First-principles data

Task: estimate the DFT (LDA) result for rutile MoO2 (P42/mnm).
Answer: net moment 0.51 μB per atom

Q: What does DFT (LDA) give for orthorhombic Ta2Cr3NbC6 (Pmmm) (+1.5% strain along the [010] axis, no transverse cell relaxation)?
A: The net moment is 0.40 μB per atom.

Q: What does DFT-PBEsol give for orthorhombic Ti2TaVO8 (Pmm2)?
A: The net moment is 0.13 μB per atom.

Q: What does DFT (LDA) give for Mn2SbPSe6 (R3) (+2.4% biaxial strain in the (0001) plane)?
A: The net moment is 0.81 μB per atom.

Task: estimate the DFT-PBE result for cubic LuYCo4 (F-43m) (+2% strain along the [110] axis, no transverse cell relaxation).
Answer: net moment 0.63 μB per atom

Task: estimate the DFT-r2SCAN result for trigonal VZrCN (P3m1).
Answer: net moment 0.29 μB per atom

Q: What does DFT-PBEsol give for tetragonal V2O5 (vanadium pentoxide) (I4/mmm) (lattice fixed to that of Ta2O5)?
A: The net moment is 0.00 μB per atom.

Task: estimate the DFT-PBEsol result for tetragonal CoPtAl2 (P4/mmm).
Answer: net moment 0.18 μB per atom

Task: estimate the rVV10 result for rhombohedral PtNi (R-3m).
Answer: net moment 0.50 μB per atom
In experiments on Ni0.5Pt0.5 (alloy, Fm-3m), the saturation moment per atom is 0.22 μB (average moment per atom).

Task: estimate the PBE+U result for Rb2TlVF6 (P-1).
Answer: net moment 0.20 μB per atom

Q: What does PBE+U give for Co2BiAsO6 (Cmcm)?
A: The net moment is 0.00 μB per atom.

Task: estimate the rev-vdW-DF2 result for monoclinic NiN6H12O4 (C2/m) (+3.6% strain along the [010] axis, no transverse cell relaxation).
Answer: net moment 0.09 μB per atom

Q: What does DFT (LDA) give for orthorhombic MnMoO4 (manganese molybdate) (Cmmm) ((010)-plane biaxial strain: +0.5%)?
A: The net moment is 0.37 μB per atom.

Q: What does DFT-r2SCAN give for corundum vanadium sesquioxide (R-3c) ((10-10) in-plane biaxial strain of -3%, no out-of-plane cell relaxation) (remark: doubtful: the cells may be in different spin or electronic states, so their differences needn't come from the stated change)?
A: The net moment is 0.46 μB per atom.

Task: estimate the SCAN result for cubic MoSe2 (molybdenum diselenide) (Pa-3).
Answer: net moment 0.67 μB per atom

Q: What does WC give for tetragonal CoCu2 (I4/mmm)?
A: The net moment is 0.52 μB per atom.